Computed values

## ReSTe (001) surface (F-43m, No. 216), 10.0 Å film
DFT-LDA results
E_vac − E_F: 4.74 eV

## Li2Pt (11-20) surface (P6/mmm, No. 191), 6.3 Å film
DFT (PBEsol) results
E_vac − E_F: 3.82 eV

## Pd2Ni3 (100) surface (C2/m, No. 12), 11.2 Å film
DFT (PBE) results
E_vac − E_F: 4.85 eV

## TiNbO4 (Cmmm), (010) surface, 6.8 Å film
DFT (PBE) results
E_vac − E_F: 4.18 eV

## IrTe2 (P-3m1, No. 164), atomically thin sheet, 1 layer
DFT-LDA results
E_vac − E_F: 5.11 eV
measured: IrTe2 (P-3m1): work function = 5.3 eV (single crystal, (001) face, 298 K, photoemission secondary-electron edge)

## Hf3ZrN4 (100) surface (Imm2, No. 44), 4.7 Å film
DFT-LDA results
E_vac − E_F: 4.00 eV

## NbW3S8 (Cm, No. 8), atomically thin sheet, 2 layers
r2SCAN+rVV10 results
E_vac − E_F: 5.95 eV

## WC-type NbN (11-20) surface, 5.8 Å film
DFT-LDA results
E_vac − E_F: 4.28 eV
measured: NbN (phase not stated): work function = 3.92 eV

## PtPdSi2 (010) surface (Pmc21, No. 26), 18.2 Å film
rev-vdW-DF2 results
E_vac − E_F: 5.06 eV

## PdNiSi2 (010) surface (Pmc21, No. 26), 17.5 Å film
DFT (PBEsol) results
E_vac − E_F: 4.37 eV

## NbMoSe4 (Cm, No. 8), atomically thin sheet, 2 layers
r2SCAN+rVV10 results
E_vac − E_F: 5.73 eV

## NiCu (100) surface (C2/m, No. 12), 12.1 Å film
vdW-DF-C09 results
E_vac − E_F: 5.17 eV

## B2 NiAl (110) surface (Pm-3m, No. 221), 8.1 Å film
DFT (PBEsol) results
E_vac − E_F: 4.80 eV
measured: work function = 4.81 eV (CsCl structure (B2), (110) face, photoemission low-energy cutoff)

## 1T-NiTe2 (P-3m1), (10-10) surface, 13.3 Å film
r2SCAN+rVV10 results
E_vac − E_F: 4.91 eV
measured: NiTe2 (P-3m1): work function = 4.5 eV (single crystal, (0001) face, 300 K, low-energy cutoff in two-photon photoemission)

## TaAsP, thin film exposing the (100) face, about 12 Å thick (on the ordered crystal's own axes)
PBE+rVV10L results
E_vac − E_F: 4.69 eV

## WGeSi (110) surface (I4mm, No. 107), 18.4 Å film
DFT (PBEsol) results
E_vac − E_F: 4.42 eV